First-principles data

When Ca2HfS4 (space group I4/mmm) is calculated with DFT-r2SCAN, the atomic volume is 24.4 Å3/atom.
We ran GAM on AgInSe2O8 (space group C2/m) and found that its atomic volume is 15.8 Å3/atom.
When Cd4Bi2O (space group I4/mmm) is calculated with HSEsol, the atomic volume is 22.9 Å3/atom.
We ran DFT-PBEsol on Heusler Co2MnSn and found that its atomic volume is 12.8 Å3/atom. Experimentally, it has a volume of 13.57 Å³/atom (diffraction).
When CsIF2 (space group P6_3/mmc) is calculated with DFT-r2SCAN, the atomic volume is 33.0 Å3/atom.
When W2GaC (space group R3m) is calculated with DFT-HSE06, the atomic volume is 13.1 Å3/atom.
We ran PET-MAD-S 1.6 (machine-learned potential) on BiInF4 (space group C2/c) and found that its atomic volume is 19.6 Å3/atom.
We ran DFT-r2SCAN on barium trisulfide (space group P-42_1m) (biaxially strained by +1% in the (001) plane) and found that its atomic volume is 25.5 Å3/atom. Measurements on unstrained BaS3 (P21212) find a volume of 24.16 Å³/atom (diffraction).
We ran MACE-MPA-0 (machine-learned potential) on Nb2CuGe (space group P4/mmm) and found that its atomic volume is 15.6 Å3/atom.
We ran SevenNet-l3i5 (machine-learned potential) on IrN2 (space group Pnnm) and found that its atomic volume is 9.3 Å3/atom.
We ran DFT-PBEsol on MgHfIrGa (space group F-43m) and found that its atomic volume is 16.0 Å3/atom.
We ran rVV10 on BaSrGe4As4 (space group P2/m) and found that its atomic volume is 26.4 Å3/atom.
We ran PET-OMAD-S+D3(BJ) (machine-learned potential) on TlMgScI2Br4 (space group C2) and found that its atomic volume is 31.9 Å3/atom.
When NbCoCuAl (space group F-43m) is calculated with DFT-r2SCAN, the atomic volume is 13.3 Å3/atom.
When MgTaIr2 (space group Pmmm) is calculated with DFT-r2SCAN, the atomic volume is 15.5 Å3/atom.
When ZnAsS3 (space group C2/m) is calculated with DFT (LDA), the atomic volume is 19.6 Å3/atom.
We ran DFT (LDA) on MgZrAg (space group P6_3/mmc) and found that its atomic volume is 18.5 Å3/atom.
When CsGeSbBr6 (space group P312) is calculated with DFT (LDA), the atomic volume is 37.7 Å3/atom.
When Ag2Cu3Al2 (space group C2/m) (-3% uniaxial strain along [001]) is calculated with DFT-r2SCAN, the atomic volume is 13.9 Å3/atom.
We ran TPSS on AuBiTe2 (space group R-3m) and found that its atomic volume is 28.7 Å3/atom.
We ran HSE06+D3(BJ) on ordered P2Se0.75S0.25 (space group P1) and found that its atomic volume is 21.4 Å3/atom.
When K2HgSe (space group Fm-3m) is calculated with SevenNet-0 (machine-learned potential), the atomic volume is 32.7 Å3/atom.
We ran DFT-HSE06 on CdSc2S4 (space group P-42m) and found that its atomic volume is 26.7 Å3/atom.
When BeZn3Te4 (space group I-42m) (biaxially strained by -2% in the (001) plane) is calculated with WC, the atomic volume is 25.7 Å3/atom.